When wurtzite CdS (under uniaxial strain of +0.5% in the [1-100] direction) is calculated with mBEEF, the cell volume per atom is 25.9 A^3/atom. Experimentally, unstrained CdS (P63mc) has a volume of 25.12 Å³/atom (diffraction).
We ran DFT-PBEsol on Rh5Fe (space group P4/mmm) (at 15 GPa) (remark: not the ground state) and found that its cell volume per atom is 12.5 A^3/atom.
When HfSn3S4Se2Te2 (space group Cm) (-0.8% biaxial strain in the (001) plane) is calculated with rev-vdW-DF2, the cell volume per atom is 26.2 A^3/atom.
We ran SevenNet-l3i5 (machine-learned potential) on trigonal Cu2AsCl (space group P3m1) (at a pressure of 3 GPa) and found that its cell volume per atom is 17.2 A^3/atom.
When tetragonal Pt2Fe4NbTa (space group P4/mmm) (nonmagnetic calculation) is calculated with DFT-PBEsol, the cell volume per atom is 12.9 A^3/atom.
When 1T-SiTe2 (space group P-3m1) (under uniaxial strain of +2.4% in the [1-100] direction) is calculated with DFT (LDA), the cell volume per atom is 26.2 A^3/atom.
When hexagonal AlRhU (space group P-62m) is calculated with PET-OMat-S (machine-learned potential), the cell volume per atom is 18.7 A^3/atom. In experiments on it, the volume is 18.79 Å³/atom (diffraction).
We ran DFT-r2SCAN on Sr2ZrPdO6 (space group Fm-3m) and found that its cell volume per atom is 13.1 A^3/atom.